Calculated properties

CuAgIn2Sn2Se8 (Imm2) by GGA-PBEsol → volume 24.6 Å^3/atom
Cd2Hg2Te3S (P1) by HSE06 → volume 32.7 Å^3/atom
La2Pt3MnSi4 (P-4m2) by GGA-PBEsol → volume 17.7 Å^3/atom
PdNiIn2 (Fm-3m) by MACE-MPA-0 (machine-learned potential) → volume 16.8 Å^3/atom
niobium diselenide (Cmcm) by rev-vdW-DF2 → volume 22.1 Å^3/atom; vs experiment: NbSe2 (P-6m2): volume = 21.56 Å³/atom (diffraction)
Ta2Co3Cu3 (Cm) by GGA-PBEsol → volume 12.2 Å^3/atom
ordered MgSe0.5Te0.5 (P3m1) by r²SCAN-L → volume 29.4 Å^3/atom
TaMoN (P4/nmm) by PET-MAD-S 1.6 (machine-learned potential) → volume 12.4 Å^3/atom; vs experiment: volume = 12.34 Å³/atom (diffraction)
Co2Ge3 (C2/c) by r²SCAN+rVV10 → volume 14.5 Å^3/atom
SrPd2Sb (Pnma) by PET-MAD-S 1.6 (machine-learned potential) → volume 22.5 Å^3/atom
TaCo (Cmcm) by r²SCAN+rVV10 → volume 13.8 Å^3/atom
Hf3ZrBi2P2 (P3m1) by r²SCAN → volume 21.4 Å^3/atom